tetragonal Cu2CaP (space group #119) by r2SCAN meta-GGA → lowest optical phonon at the zone centre (negative if imaginary) 108.2 cm⁻¹
monoclinic LaSeO3H (space group #11) by DFT (PBEsol) → static permittivity 9.7
hexagonal ScCaB4 (space group #191) by HSE06 hybrid DFT → calculated band gap 0.00 eV
tetragonal GaCu2Ag (space group #123) by r²SCAN-L → volume 14.0 Å³ per atom
rhombohedral Sn2TlRbCl6 (space group #146) by mTASK → mean electron mass 0.77 electron masses
KHSe (space group R3m) by HSE06 hybrid DFT (remark: without LO-TO splitting) → top optical phonon 2388 cm⁻¹
orthorhombic SbH (space group #39) by PBEsol+D3 → volume 18.9 Å³ per atom
4H-SiC, applied [0001]–[1-100] shear of +3% by DFT (PBEsol) (remark: without LO-TO splitting) → top optical phonon 908 cm⁻¹ [experiment: unstrained SiC (3-layer polytype, F-43m): highest zone-centre phonon 795 cm⁻¹ (Raman)]